Task: estimate the DFT-PBE result for CoGeNiSi (Pmn2₁, orthorhombic) (under uniaxial strain of +2.4% in the [010] direction, other dimensions fixed).
Answer: calculated bandgap energy 0.0 eV

Q: What does DFT-PBE give for cubic tetranickel nitride?
A: The average volume per atom is 10 A^3/atom.

Task: estimate the DFT-PBEsol result for AlVS4 (I-4).
Answer: electron effective mass m* 0.78 m0

Task: estimate the DFT-r2SCAN result for GePd₄Pt₂Si₂ (Amm2, orthorhombic) (+0.8% strain applied along the [001] axis).
Answer: average DOS within approximately ±0.2 eV of the Fermi level 0.200 states/eV per atom

Task: estimate the revPBE result for zinc-blende gallium phosphide.
Answer: calculated direct band gap 1.692 eV
Experiment gives GaP (F-43m) a smallest direct gap of 2.9 eV (300 K).

Task: estimate the DFT-PBEsol result for Sr (strontium) (Im-3m, cubic) ((001) in-plane biaxial strain of +0.8%).
Answer: calculated bandgap energy 0.0 eV
In experiments on unstrained Sr (Fm-3m), the band gap is 0 eV (a metal, no gap).

Q: What does DFT-PBE give for Br₁₀K₃ORe₂ (I4/mmm, tetragonal)?
A: The average volume per atom is 33 A^3/atom.

Q: What does DFT-PBEsol give for Zn4S2SeTe (R3m)?
A: The electron effective mass m* is 0.11 m0.

Task: estimate the PET-OMat-S (machine-learned potential) result for BiLiSe₂ (R-3m, rhombohedral).
Answer: average volume per atom 25 A^3/atom

Task: estimate the DFT-PBEsol result for AgCuO (Cmcm, orthorhombic) ((100) in-plane biaxial strain of +3%).
Answer: average volume per atom 14 A^3/atom

Task: estimate the DFT-PBEsol result for CdMgO₆Sn₂ (R3, rhombohedral).
Answer: calculated bandgap energy 1.4 eV

Task: estimate the DFT-PBE result for CHf₂Si (R-3m, rhombohedral).
Answer: D_calc 10.55 g cm⁻³, average nearest-neighbour interatomic distance 2.414 Å, unit cell dimension a 3.297 Å, cell parameter along the c axis 19.92 Å and mean distance d_avg of the 3 nearest atoms from the Hf site 2.285 Å

Task: estimate the PET-OMat-S (machine-learned potential) result for WO2Se (P4/mmm).
Answer: Hill shear modulus 87.73 GPa, Young's modulus (Voigt–Reuss–Hill average) 220.3 GPa, single-crystal elastic constant C11 473.2 GPa, single-crystal elastic constant C12 31.63 GPa, single-crystal elastic constant C13 19.88 GPa and single-crystal elastic constant C33 297.4 GPa

Task: estimate the DFT-PBE result for GeSi (Pnma, orthorhombic) (under uniaxial strain of +3% in the [010] direction, other dimensions fixed).
Answer: strain energy 9.222 meV/atom and stress along the uniaxial loading direction (positive for tension) 4.249 GPa

Task: estimate the DFT-PBEsol result for MgHfO₃ (magnesium hafnate) (R3c, rhombohedral).
Answer: bulk modulus K 166 GPa

Q: What does PET-OMat-S (machine-learned potential) give for S₂Se₂TaW (P3m1, trigonal) (remark: doubtful: it includes the strain energy of another functional's geometry)?
A: The formation enthalpy is -0.8 eV per atom.

Task: estimate the DFT-PBE result for In3AlO6 (Cm) (at 4 GPa).
Answer: unit cell dimension a 12.96 Å, lattice parameter b 3.289 Å, cell parameter along the c axis 6.056 Å, D_calc 6.053 g cm⁻³ and average nearest-neighbour interatomic distance 1.967 Å

Q: What does DFT-r2SCAN give for GePt₂Si (P2₁/c, monoclinic)?
A: The average DOS within approximately ±0.4 eV of the Fermi level is 0.254 states/eV per atom.

Task: estimate the MACE-MPA-0 (machine-learned potential) result for Fe₃Mn (Pm-3m, cubic) ((001) in-plane biaxial strain of +0.5%).
Answer: lowest optical-branch frequency at the BZ center (negative for an imaginary mode) 130.9 cm-1

Q: What does DFT-r2SCAN give for a freestanding sheet of CdSe (cadmium selenide) (remark: doubtful)?
A: The E_vac − E_CBM is 4.5 eV.

Task: estimate the DFT-PBE result for Au₄NaSb₂ (R-3m, rhombohedral).
Answer: formation enthalpy -0.1 eV per atom

Task: estimate the DFT-PBE result for Ge2InTaO6 (P4/mmm).
Answer: lowest optical-branch frequency at the BZ center (negative for an imaginary mode) -287.0 cm-1

Task: estimate the DFT-PBEsol result for CGe₃Sn₂Zr₂ (R3m, rhombohedral).
Answer: calculated bandgap energy 0.0 eV

Task: estimate the DFT-PBEsol result for TiAl₃ (titanium trialuminide) (I4/mmm, tetragonal) (at the lattice parameters of VAl₃).
Answer: average nearest-neighbour interatomic distance 2.644 Å and mean distance d_avg of the 12 nearest atoms from the Ti site 2.737 Å

Q: What does DFT-PBEsol give for NbO₃Pb (Pm-3m, cubic)?
A: The average DOS within approximately ±0.2 eV of the Fermi level is 0.398 states/eV per atom.

Task: estimate the DFT-PBEsol result for Br₆Cs₂InTl (Fm-3m, cubic) (at 1.5 GPa).
Answer: calculated direct band gap 2.022 eV

Q: What does SevenNet-0 (machine-learned potential) give for IrNi3CuAl5 (P4mm)?
A: The single-crystal elastic constant C44 is 32.61 GPa, the ν_VRH is 0.417, the polycrystalline longitudinal sound velocity is 5.144 km s⁻¹, the polycrystalline shear wave velocity is 1.938 km s⁻¹ and the θD from elastic constants is 280.1 K.

Q: What does DFT-r2SCAN give for Ga₂N₆ScY₃ (Pmmm, orthorhombic) (at the lattice parameters of Y₃ScIn₂N₆)?
A: The average DOS within approximately ±0.4 eV of the Fermi level is 0.079 states/eV per atom.

Task: estimate the WC result for CdPbTi₂ (Pmmm, orthorhombic).
Answer: formation enthalpy 0.0 eV per atom

Q: What does WC give for TaNbC2 (P-6m2)?
A: The average DOS within approximately ±0.2 eV of the Fermi level is 0.828 states/eV per atom.

Q: What does PET-OMAD-S (machine-learned potential) give for Hf₃Sc (P6₃/mmc, hexagonal) (+1.6% strain applied along the [0001] axis)?
A: The average volume per atom is 22 A^3/atom.

Task: estimate the PET-MAD-S 1.6 (machine-learned potential) result for CIn₂S (R3m, rhombohedral).
Answer: average volume per atom 21 A^3/atom